Computed values

As measured, Bi (R-3m) has a volume of 35.07 Å³/atom (78 K, diffraction). Bi (bismuth) in P4/nmm, no. 129 was studied in DFT (PBEsol), where its volume equals 33.3 Å^3/atom.

Within DFT (PBE), Mn2FeO3 in P2/m (-0.75% biaxial strain in the (001) plane) is found to have a volume of 10.5 Å^3/atom.

When LiZnN (F-43m) is measured, the volume is 9.67 Å³/atom (diffraction). Within PET-MAD-S 1.6 (machine-learned potential), LiZnN (lithium zinc nitride) in F-43m, no. 216 is found to have a volume of 9.6 Å^3/atom.

AlGa6As3Sb4 in R3m, no. 160 was studied in PBE+D3(BJ), where its volume equals 26.5 Å^3/atom.

Within DFT (PBE), Ca2BiTaO6 in P21/c (at 4 GPa) is found to have a volume of 13.9 Å^3/atom.

Within DFT (PBE), Cu8FeMg2Ba in P63/mmc, no. 194 is found to have a volume of 15.8 Å^3/atom.

Within PBE+D3(BJ), SnNbS4 in P2/m, no. 10 (-0.75% uniaxial strain along [010]) is found to have a volume of 20.9 Å^3/atom.

When unstrained FeP (Pnma) is measured, the volume is 11.80 Å³/atom (diffraction). murashkoite (iron monophosphide) (+3% biaxial strain in the (001) plane) was studied in DFT (PBEsol), where its volume equals 11.4 Å^3/atom.

Within r2SCAN meta-GGA, SnZn3Te4 in P4/mmm (at 1 GPa) is found to have a volume of 25.2 Å^3/atom.

VWCrO6 in P-421m, no. 113 was studied in DFT (PBEsol), where its volume equals 10.3 Å^3/atom.

LiAgCuS2 in C2/m was studied in DFT (PBE), where its volume equals 20.1 Å^3/atom.

Within PET-OMat-S (machine-learned potential), Ru3PdGe4 in Pm, no. 6 is found to have a volume of 15.3 Å^3/atom.

Within GFN1-xTB (tight binding), Si5C2Ge3 in I-4m2 is found to have a volume of 17.5 Å^3/atom.

Within rVV10, GaB3N2P2 in Pmm2 is found to have a volume of 14.0 Å^3/atom.

Within r2SCAN meta-GGA, PtZnSeTe in P4/mmm is found to have a volume of 20.3 Å^3/atom.

As measured, unstrained HfO2 (P21/c) has a volume of 11.53 Å³/atom (diffraction). polar orthorhombic hafnium oxide in Pca21, no. 29 (-1.5% biaxial strain in the (001) plane) was studied in DFT (PBE), where its volume equals 11.2 Å^3/atom.

Sn5SSe2Te2 in Imm2 was studied in DFT (PBE), where its volume equals 30.2 Å^3/atom.

Within GFN1-xTB (tight binding), SnGe in R-3m (+0.75% uniaxial strain along [11-20]) is found to have a volume of 28.5 Å^3/atom.

Ge4SSe2Te in Pm (-0.75% uniaxial strain along [010]) was studied in rev-vdW-DF2, where its volume equals 24.1 Å^3/atom.

GeSiO4 in P21212 (at 8 GPa) was studied in PET-OMAD-S (machine-learned potential), where its volume equals 8.2 Å^3/atom.

AlRhIr in Pmmm, no. 47 was studied in DFT (PBEsol), where its volume equals 16.4 Å^3/atom.

Al2SbAs in P-4m2 was studied in PET-MAD-S 1.6 (machine-learned potential), where its volume equals 26.1 Å^3/atom.

Ga2In3AsSb4 in R3m, no. 160 was studied in DFT (PBEsol), where its volume equals 31.0 Å^3/atom.

Within rigid-ion Morse (force field), ZnMgO2 in R3m, no. 160 (-1.6% biaxial strain in the (0001) plane) is found to have a volume of 11.7 Å^3/atom.

Within DFT (PBE), SnPbCd2Zn4Te8 in Pm is found to have a volume of 33.9 Å^3/atom.

SnSi2O6 in C222, no. 21 was studied in PBE+U, where its volume equals 16.5 Å^3/atom.

Within DFT (PBEsol), AgBGe in P63/mmc, no. 194 is found to have a volume of 14.7 Å^3/atom.

As measured, C (P63/mmc) has a volume of 8.82 Å³/atom (diffraction). graphite (carbon) in P63/mmc, no. 194 was studied in optB86b-vdW, where its volume equals 8.7 Å^3/atom.

Within GFN1-xTB (tight binding), TiNbS4 in P-6m2, no. 187 is found to have a volume of 16.4 Å^3/atom.

Within DFT (PBEsol), LaPb2TaO6 in C2/m (-3% biaxial strain in the (001) plane) is found to have a volume of 14.9 Å^3/atom.

Within PBE+rVV10L, Ca2CuFeO4 in P4/mmm (+1.2% biaxial strain in the (001) plane) is found to have a volume of 12.3 Å^3/atom.

NiPdGe2 in P21/m, no. 11 was studied in CHGNet 0.3.0 (machine-learned potential), where its volume equals 15.3 Å^3/atom.